Calculated properties

PET-OMat-S (machine-learned potential) run on La4AgS7 (#12), +2.4% biaxial strain in the (010) plane finished: cell volume per atom = 26.1 Å³ per atom
DFT-r2SCAN run on AlGaP2Te4Se4 (#1), -0.5% uniaxial strain along [100] finished: cell volume per atom = 30.5 Å³ per atom
r²SCAN+D3(BJ) run on CTe2 (Pbcn), +1.6% biaxial strain in the (001) plane finished: cell volume per atom = 35.7 Å³ per atom
DFT-PBEsol run on antifluorite Li2Te (#225) finished: cell volume per atom = 22.3 Å³ per atom [lab value: volume 22.93 Å³/atom (diffraction)]
SevenNet-l3i5 (machine-learned potential) run on YTiCu6 (Pmm2) finished: cell volume per atom = 14.7 Å³ per atom
MS1 run on SnSiGe2 (#38) finished: cell volume per atom = 24.9 Å³ per atom
PET-OMat-S (machine-learned potential) run on TiW2Mo4Al (#160), +2% uniaxial strain along [0001] finished: cell volume per atom = 15.8 Å³ per atom
r²SCAN+D3(BJ) run on CS2 (Pbcn), at 1.5 GPa finished: cell volume per atom = 22.7 Å³ per atom
PET-OMAD-S (machine-learned potential) run on Ga2AlP3 (#8) finished: cell volume per atom = 20.2 Å³ per atom
DFT-PBEsol run on UWN4 (#123), +1.5% biaxial strain in the (001) plane finished: cell volume per atom = 10.9 Å³ per atom
DFT-r2SCAN run on WTi2Al3 (#38), +1.2% uniaxial strain along [001] finished: cell volume per atom = 15.7 Å³ per atom
r²SCAN+D3(BJ) run on MgSb4O8 (#2) finished: cell volume per atom = 14.0 Å³ per atom